Computed values

compound; space group; case; measured; functional; result
InSbSSe2; P3m1; -0.5% uniaxial strain along [11-20]; -; r²SCAN+D3(BJ); volume 25.3 Å³/atom
L12 TiPt3; Pm-3m; -; -; optB88-vdW; mean Fermi velocity 2.191 10⁵ m/s
AlB3N3P; P-6m2; -; -; rev-vdW-DF2; volume 13.9 Å³/atom
Zn2BaRb2S4; P1; -; -; r2SCAN; "density 3.603 g/cm³; mean distance to the nearest neighbour 2.616 Å; lattice constant a 8.196 Å; lattice constant b 8.650 Å; lattice constant c 8.704 Å"
Al4N3P; Amm2; -; -; WC; density of states within about 0.2 eV of the Fermi level 0.059 states/eV per atom
K2NiF4-type dicalcium silicate; I4/mmm; -; Ca2SiO4 (P21/c): volume 12.32 Å³/atom (diffraction); MACE-MPA-0 (machine-learned potential); volume 10.9 Å³/atom
Cd4Mg4S7Se; P3m1; with the lattice vectors of Mg4Zn4S7Se; -; PBEsol; mean electron mass 0.20 m_e
potassium thiogallate; C2; -; -; PBEsol; energy of formation -1.00 eV/atom